Simulation summary

HSE predicts that Cu4AuHf (space group F-43m) (at p = 4 GPa) has a lowest optical phonon at the zone centre (negative if imaginary) of 104.5 cm⁻¹.
Stillinger-Weber (force field) predicts that Zn2HgTe3 (space group C2) (remark: doubtful; without LO-TO splitting) has a highest zone-center phonon frequency of 235 cm-1.
rVV10 predicts that HfLi2I6 (space group P-31m) (remark: without LO-TO splitting) has a highest zone-center phonon frequency of 231 cm-1.
r²SCAN gives Sn2AuNi2 (space group P3m1) a lattice constant a of 4.288 Å, a lattice constant c of 5.311 Å, a density of 10.84 g/cm³, a mean distance to the nearest neighbour of 2.579 Å, a shortest distance from Ni to its first shell of neighbours of 2.501 Å and a longest distance from Ni to its first shell of neighbours of 2.828 Å.
AM05 gives SnAgPdZr (space group F-43m) a formation energy of -0.5 eV/atom.
r²SCAN gives Pt2Mg2Ca (space group I4/mmm) a volume of 20 Å³/atom.
GGA-PBEsol predicts that Y2O3 (space group C2/m) has a computed band gap of 4.1 eV. In experiments on Y2O3 (Ia-3), the band gap is 5.5 eV.
PET-OMAD-S (machine-learned potential) gives BaAu2In2 (space group I4/mmm) a formation energy of -0.5 eV/atom.
DD-r2SCANH gives Na3PS3 (space group R3m) a computed band gap of 4.2 eV.
r2SCAN+D3(BJ)-ATM gives CsK4CuO2Se (space group P4/mmm) (+0.75% uniaxial strain along [001]) a lowest optical phonon at the zone centre (negative if imaginary) of 52.43 cm⁻¹, a mean electronic relative permittivity of 3.206 and a long-wavelength refractive index (mean over directions) of 1.790.
SevenNet-l3i5 (machine-learned potential) gives NiRh2Co (space group I-4m2) (in the CoRh2Pt lattice) (remark: without LO-TO splitting) a highest zone-center phonon frequency of 181 cm-1.
r²SCAN gives MgCaS2 (space group Cmcm) a volume of 22 Å³/atom.
HSE predicts that Ga2O3 (space group R-3) has a computed band gap of 4.6 eV. Experimentally, Ga2O3 (C2/m) has a band gap of 4.8 eV.
BLYP gives HfZrPtTe5S (space group Cm) (remark: doubtful: it includes the strain energy of another functional's geometry) a formation energy of -0.7 eV/atom.
mBEEF gives AlInSb2 (space group P-4m2) (+2% equibiaxial strain in (001)) an energy relative to the unstrained cell of 5.435 meV/atom and a mean in-plane stress, positive in tension of 1.368 GPa.
r²SCAN gives RuTa2Ti2 (space group I4/mmm) a formation energy of -0.3 eV/atom.
rVV10 gives BeS (space group P-3m1) a volume of 16 Å³/atom.
PET-OMat-S (machine-learned potential) predicts that Ta2Nb2Pt (space group Cm) has a volume of 18 Å³/atom.
GGA-PBEsol predicts that In2Ni4Ti4SbAs (space group I-4) has a volume of 16 Å³/atom.
optB86b-vdW predicts that Be3ZnAt8 (space group C2) (remark: doubtful: it includes the strain energy of another functional's geometry) has a formation energy of -0.5 eV/atom.
HSE12s gives Mg2CoSn (space group P63/mmc) a computed band gap of 0.0 eV.
GGA-PBEsol predicts that Nb2Ta2CN (space group P-3m1) (in the Ta2Mo2CN lattice) has a resistivity from phonons at 300 K (in the basal plane) of 16.81 μΩ cm, a resistivity from phonons at 300 K (along c) of 13.67 μΩ cm, an electron-phonon coupling constant λ of 0.378 and an electrons' mean free path at 300 K of 8.257 nm.
rVV10 predicts that Ga4Se3S (space group P6_3mc) (-2.4% equibiaxial strain in (0001)) (remark: without LO-TO splitting) has a highest zone-center phonon frequency of 324 cm-1. As measured, unstrained Ga4Se3S (alloy, P-6m2) has a highest zone-centre phonon of 324.9 cm⁻¹ (300 K, Raman scattering).
HSE predicts that Li2K2SeTe (space group P4mm) (uniaxial [110] strain of +2.4%) has a lowest optical phonon at the zone centre (negative if imaginary) of 78.26 cm⁻¹.